| Compound | Symmetry | System | Method | Remark | Result | experiment |
|---|---|---|---|---|---|---|
| ordered Cd₀.₅Mg₀.₅Se | Pmc2₁ | - | PET-OMAD-S (machine-learned potential) | - | formation energy per atom -0.89 eV atom⁻¹ | - |
| HfSnO₄ | Pnc2 | - | r2SCAN+D3(BJ)-ATM | doubtful: it includes the strain energy of another functional's geometry | enthalpy of mixing ΔH_mix from the Pbcn end members SnO₂ and HfO₂ 14.29 meV/atom | - |
| Ga₃BP₃Sb | Amm2 | - | r²SCAN | doubtful | total (electronic + ionic) dielectric constant 12.0 | - |
| Mg6NiPtPd4 | I4/mmm | +0.8% uniaxial strain along [001] | rMS-RPBEl | - | DOS within ~0.4 eV of EF 0.292 states/eV per atom | - |
| Pb₆SnS₇ | R3̄m | - | HISS | - | computed band-gap energy 0.80 eV | - |
| Co₂FeZn | P4/mmm | - | PBEsol | - | magnetic moment per atom 1.25 Bohr magnetons per atom | - |
| AuCuAl₂O₄ | P6̄m2 | at 4 GPa | HSE06 | - | lowest optical phonon frequency at Γ (imaginary shown as negative) 67.76 cm-1 | - |
| NaRhS₂ | R3̄m | - | HISS | without LO-TO splitting | highest optical phonon frequency at Γ 345 cm-1 | - |
| KAgZn₃O₄ | Cm | +2.4% biaxial strain in the (010) plane | r²SCAN | - | energy relative to the unstrained structure 7.366 meV/atom; mean in-plane normal stress in the tension-positive convention 3.558 GPa | - |
| GeSi4C4Sn | I-4 | +1.5% uniaxial strain along [001] | vdW-DF2 | - | energy relative to the unstrained structure 2.073 meV/atom; axial stress under uniaxial loading (tensile positive) 3.231 GPa | - |
| Ni₂AgCuIn₂ | P3m1 | -3% biaxial strain in the (11-20) plane | HSE06 | - | computed band-gap energy 0.00 eV | - |
| ordered Sr₂Se₀.₅S₂.₅ | Cm | - | r2SCAN+D3(BJ)-ATM | - | formation energy per atom -1.91 eV atom⁻¹ | - |
| Ga₄NP₂As | Cm | -1.2% biaxial strain in the (001) plane | r²SCAN | without LO-TO splitting | highest optical phonon frequency at Γ 578 cm-1 | - |
| PdTeO₃ | P2₁/m | +0.5% biaxial strain in the (001) plane | DD-r2SCANH | - | computed band-gap energy 2.35 eV | - |
| ordered ScZr₀.₅Ti₀.₅Cu₄ | I4/mmm | on the lattice of Sc2ZrTiAg8 | HSE06 | - | DOS within ~0.4 eV of EF 0.334 states/eV per atom; spin polarization ratio near the Fermi energy 4.79 %; maximum spin magnetic moment on a single atom 1.234 μB | - |
| hexagonal perovskite Ba₅Ta₄O₁₅ | - | +1% biaxial strain in the (0001) plane | r²SCAN | - | strain component in the direction normal to (0001) -0.730 % | - |
| HfTi₂S₅Se | P3m1 | - | rVV10 | - | formation energy per atom -1.45 eV atom⁻¹ | - |
| K2HfTeO6 | Fm-3m | -2.4% uniaxial strain along [001] | B3PW91 | - | computed band-gap energy 4.62 eV | - |
| MnAl₂ | P4/mmm | - | r2SCAN+SOC | - | DOS within ~0.2 eV of EF 0.452 states/eV per atom; maximum spin magnetic moment on a single atom 2.260 μB; largest absolute orbital contribution to an atom's magnetic moment 0.004 μB | - |
| silicon carbide | Imm2 | - | vdW-DF-cx | - | volume per atom 11.5 Å³/atom | SiC (R3m): volume = 10.36 Å³/atom (diffraction) |
| ordered Cs₀.₂₅K₀.₇₅HS | R3m | - | PBEsol | - | formation energy per atom -0.78 eV atom⁻¹ | - |
| Ga₂Al₅As₂Sb₅ | R3m | -1.2% uniaxial strain along [0001] | Hartree-Fock | - | energy relative to the unstrained structure 1.709 meV/atom; axial stress under uniaxial loading (tensile positive) -1.614 GPa | - |
| Sc₄GeSe₂P | P2/m | - | HSE06 | - | volume per atom 20.1 Å³/atom | - |
| ordered Hf₀.₅Zr₀.₅RuSb | P4̄m2 | -1.2% uniaxial strain along [110] | PBEsol | - | lowest optical phonon frequency at Γ (imaginary shown as negative) 92.46 cm-1 | - |